Computed values

According to PET-OMAD-S+D3(BJ) (machine-learned potential), calomel (HgCl) has a volume of 25.1 Å³/atom. When HgCl (I4/mmm) is measured, the volume is 27.35 Å³/atom (diffraction).
At the PBE0 level, Cs<sub>2</sub>PbSe<sub>3</sub> (No. 12) (same cell size and shape as Cs<sub>2</sub>SnSe<sub>3</sub>) shows a computed band gap of 2.55 eV.
At the HSE06 level, ZrSiC<sub>2</sub> (No. 186) shows a computed band gap of 1.53 eV.
According to TPSS, Zr<sub>3</sub>TiO<sub>8</sub> (No. 121) has a computed band gap of 3.48 eV.
According to LDA, CeC3O6H3 (R3m) has a net moment of 0.08 μB/atom.
According to GGA-PBE, Cs<sub>4</sub>SnPI<sub>3</sub> (No. 187) (uniaxial strain ε = +0.5% along [0001]) has a volume of 58.6 Å³/atom.
At the vdW-DF2 level, NaCl-type TcN shows a volume of 11.0 Å³/atom.
At the revPBE level, B2 WMo (P4/mmm before relaxation) shows a volume of 16.1 Å³/atom.